Simulation summary

HSE03 run on BiAsSe2Te, free-standing 2D crystal, -2% biaxial strain in its plane finished: calculated band gap = 1.4 eV
DFT-r2SCAN run on TaNbN2 (tantalum niobium nitride) [Cm, #8], -3% biaxial strain in the (010) plane finished: longest distance from Nb to its first shell of neighbours = 2.181 Å, strain normal to the (010) plane = 3.903 %
DFT-PBEsol run on Al12As9SbP2 [Pm, #6], -1.2% biaxial strain in the (010) plane (remark: doubtful: it includes the strain energy of another functional's geometry) finished: energy relative to the unstrained cell = -1.065 meV/atom
DFT-PBE run on RbMnBr3 (rubidium manganese bromide) [P6_3/mmc, #194], no spin finished: volume = 29 Å³ per atom [lab value: RbMnBr3 (P63/mmc): volume 31.55 Å³/atom (diffraction)]